First-principles data

monoclinic ordered InGa0.5Al0.5O3 (Cm, #8) was studied in PBEsol, where its calculated smallest direct gap equals 1.666 eV.

Within LDA, a sheet of As2Se3 (-1.6% uniaxial strain along a shortest lattice vector) is found to have an electron affinity of 4.08 eV.

Within PBE, monoclinic ordered In0.5Sc0.5N (Cm, #8) (at the lattice parameters of InGaN2) is found to have a calculated band gap of 1.87 eV.

Within PBE+D4, tetragonal ordered Ga0.75In0.125Al0.125N (P-42m, #111) is found to have a volume of 11.9 Å³ per atom.

Within PET-OMAD-S (machine-learned potential), monoclinic HfWO5 (Cm, #8) (remark: without LO-TO splitting) is found to have a highest zone-center phonon frequency of 898 cm⁻¹.

Within PBE, rhombohedral ordered Na0.5Li0.5NbO3 (R3, #146) (+2.25% shear deformation between [0001] and [11-20]) is found to have a hole mass (harmonic mean over directions) of 2.858 m_e, an energy relative to the unstrained cell of 0.617 meV/atom and a shear stress of 0.763 GPa.

Ta7WC6Si2 (Cm) (+0.8% uniaxial strain along [001]) was studied in PBE, where its volume equals 12.8 Å³ per atom.

monoclinic ordered AlTe0.5Se0.25S0.25 (Pm, #6) (+0.5% equibiaxial strain in (100)) was studied in LDA, where its mean electron effective mass equals 0.57 electron masses.

Within PBEsol, trigonal Fe3AuZn2 (P-3m1, #164) is found to have a calculated band gap of 0.00 eV.

Mg3Zn2O5 (R-3m) was studied in PBEsol, where its elastic constant C13 equals 91.35 GPa, its elastic constant C33 equals 326.5 GPa and its elastic constant C44 equals 80.73 GPa.

hexagonal chromium disilicide was studied in LDA, where its volume equals 11.5 Å³ per atom. Experiment gives it a volume of 12.02 Å³/atom (diffraction).

monoclinic Rb2Cr4O7 (Cm, #8) was studied in PBE+U, where its net magnetic moment equals 0.92 μB per atom.